Task: estimate the DFT-PBEsol result for the lutetium palladium platinum phosphide Lu₄Pd₃PtP₄ (No. 42).
Answer: density of states within about 0.4 eV of the Fermi level 0.376 states/eV per atom, shear modulus (Hill average) 48.45 GPa, Young's modulus (Hill average) 129.6 GPa, highest zone-centre vibration of the computed cell 377.1 cm⁻¹, energy of mixing from LuPtP and LuPdP in the P-6m2 structure 0.214 meV/atom and Poisson's ratio (Hill average) 0.338

In the lab, unstrained Li2O (Fm-3m) shows a band gap of 8.0 eV.
Task: estimate the DFT-HSE06 result for lithium oxide (No. 225) (+1.6% [110] uniaxial strain).
Answer: calculated band gap 6.56 eV